Computed values

With GGA-PBE, we obtain for orthorhombic HMnO2 (space group Pnma, No. 62) (remark: doubtful: the cell's symmetry or starting geometry may have kept it from a lower structure) a calculated density of 4.261 g/cm³, an average nearest-neighbour interatomic distance of 1.380 Å, a lattice constant a of 9.628 Å, a b-axis lattice constant of 3.164 Å, a lattice constant c of 4.501 Å and a mean bond length between the Mn site and its 6 nearest neighbours of 2.036 Å. When it is measured, the density is 4.2 g/cm³ (groutite, given as specific gravity) and a = 10.667, b = 2.871, c = 4.554 Å (groutite (diaspore type), 298 K, Pnma setting, diffraction, on the paper's own axes).